DFT results

At the r2SCAN level, a two-dimensional structure of ZrSSe (+2% biaxial strain in its plane) shows a hole effective mass (harmonic mean over directions) of 0.234 m_e.

According to PW91, Al₂B₃N₄P (Imm2, no. 44) (remark: doubtful) has a hole effective mass (harmonic mean over directions) of 0.425 m_e.

According to LDA, Ge₂Sc₂Se₅ (P-3m1, no. 164) has a hole effective mass (harmonic mean over directions) of 0.653 m_e.

At the r2SCAN+D3(BJ) level, CdPbTe₂ (P3m1, no. 156) shows a hole effective mass (harmonic mean over directions) of 0.455 m_e.

At the revTPSS level, HfWO5 (Pmc21) (remark: doubtful) shows a hole effective mass (harmonic mean over directions) of 2.860 m_e.

According to PBEsol, NaLiTa₂O₆ (R3, no. 146) has a hole effective mass (harmonic mean over directions) of 2.323 m_e.

At the PBE level, Pb4SSeTe2 (Pmm2) (+1.6% biaxial strain in the (001) plane, other dimensions held) shows a hole effective mass (harmonic mean over directions) of 0.139 m_e, a strain energy per atom of 4.800 meV per atom and a direction-averaged in-plane stress σ_ip (positive for tension) of 1.442 GPa.

According to PBE+D3(BJ), In3GaSe2S2 (R3m) (+3% biaxial strain in the (0001) plane, other dimensions held) (remark: doubtful) has a hole effective mass (harmonic mean over directions) of 0.401 m_e.

According to PW91, Pb₃HfTi₂O₉ (Pmm2, no. 25) (remark: doubtful) has a hole effective mass (harmonic mean over directions) of 0.526 m_e.

According to PBE+D3(BJ), AlBN₂ (R3, no. 146) has a hole effective mass (harmonic mean over directions) of 1.439 m_e.

At the GLLB-SC level, aragonite-type BaCO₃ shows a hole effective mass (harmonic mean over directions) of 4.204 m_e.

According to PBEsol, Rb₂CuSbCl₆ (Fm-3m, no. 225) has a hole effective mass (harmonic mean over directions) of 0.366 m_e.

According to optB88-vdW, a two-dimensional structure of PbSe (+1.2% biaxial strain in its plane) has a hole effective mass (harmonic mean over directions) of 0.161 m_e, a strain energy per atom of 3.216 meV per atom and a mean in-plane 2D stress (positive = tensile) of 0.849 N/m.

At the vdW-DF-cx level, TiMn3O6 (R3) shows a hole effective mass (harmonic mean over directions) of 1.159 m_e and a maximum atom-resolved spin moment of 4.148 Bohr magnetons.

At the PBEsol level, Mg2ZnO3 (I4/mmm) (+1.6% biaxial strain in the (001) plane, other dimensions held) shows a hole effective mass (harmonic mean over directions) of 0.868 m_e, a strain energy per atom of 5.204 meV per atom and a direction-averaged in-plane stress σ_ip (positive for tension) of 5.640 GPa.

According to optB88-vdW, W₂Mo₂Te₅SSe₂ (Cm, no. 8) (+2.4% biaxial strain in the (100) plane) has a hole effective mass (harmonic mean over directions) of 1.044 m_e.

According to PBEsol, Ca₃HfTi₂O₉ (P-3m1, no. 164) (on the lattice of Sr3HfTi2O9) has a hole effective mass (harmonic mean over directions) of 1.312 m_e.

According to rev-vdW-DF2, AlB₃N₄ (P-6m2, no. 187) (at 2 GPa) has a hole effective mass (harmonic mean over directions) of 1.248 m_e.

According to PBEsol, La₂TaNbO₈ (P2, no. 3) (+1% uniaxial strain along [001], other dimensions held) has a hole effective mass (harmonic mean over directions) of 1.899 m_e, a strain energy per atom of 0.820 meV per atom and a σ_uniaxial (tensile > 0) of 2.480 GPa.

At the PBE+D3(BJ) level, Al₂AsSbO₈ (P222, no. 16) (remark: doubtful) shows a hole effective mass (harmonic mean over directions) of 5.545 m_e.

According to rev-vdW-DF2, SrO (P4/nmm) (remark: doubtful) has a hole effective mass (harmonic mean over directions) of 1.465 m_e.

At the SCAN level, PbF2 (Fm-3m) (remark: doubtful) shows a hole effective mass (harmonic mean over directions) of 4.445 m_e.

At the r2SCAN level, PbCaZrTiO₆ (F-43m, no. 216) (remark: doubtful) shows a hole effective mass (harmonic mean over directions) of 1.501 m_e.

According to LDA, MgSnSe2 (P4/nmm) (remark: doubtful: the gap is so narrow that the bands may be inverted) has a hole effective mass (harmonic mean over directions) of 0.834 m_e.

According to r2SCAN, Zr₂N₂S (P6₃/mmc, no. 194) (+1.5% uniaxial strain along [1-100]) has a hole effective mass (harmonic mean over directions) of 0.485 m_e, a strain energy per atom of 1.928 meV per atom and a σ_uniaxial (tensile > 0) of 2.835 GPa.

Experiment gives unstrained CsPbBr3 (Pnma) a hole mass of 0.24 m_e (single crystal, angle-resolved photoelectron spectroscopy). According to revPBE, cubic CsPbBr₃ (+2.4% uniaxial strain along [110]) has a hole effective mass (harmonic mean over directions) of 0.190 m_e.

At the PBE level, Sc3InN4 (C2/m) (-1.5% biaxial strain in the (001) plane) shows a hole effective mass (harmonic mean over directions) of 0.631 m_e, a strain energy per atom of 6.959 meV per atom and a direction-averaged in-plane stress σ_ip (positive for tension) of -6.293 GPa.

At the PBEsol level, Li₂Si₂O₅ (Ccc2, no. 37) (+2% biaxial strain in the (001) plane) (remark: doubtful) shows a hole effective mass (harmonic mean over directions) of 4.044 m_e.

According to PBEsol, HfZrTi₂O₈ (Cm, no. 8) (+1.12% shear strain between [010] and [100]) (remark: doubtful) has a hole effective mass (harmonic mean over directions) of 4.479 m_e.

At the r2SCAN level, Cd₃MnTe₄ (Pmm2, no. 25) (+1.5% biaxial strain in the (001) plane) shows a hole effective mass (harmonic mean over directions) of 0.306 m_e, a maximum atom-resolved spin moment of 4.406 Bohr magnetons, a strain energy per atom of 1.823 meV per atom and a direction-averaged in-plane stress σ_ip (positive for tension) of 0.563 GPa.

According to r2SCAN, Ba₄Hf₃ZrS₁₂ (P-1, no. 2) (-3% uniaxial strain along [001]) has a hole effective mass (harmonic mean over directions) of 0.418 m_e, a strain energy per atom of 9.060 meV per atom and a σ_uniaxial (tensile > 0) of -3.994 GPa.

According to revPBE, RbGaF4 (I-4m2) has a hole effective mass (harmonic mean over directions) of 5.207 m_e.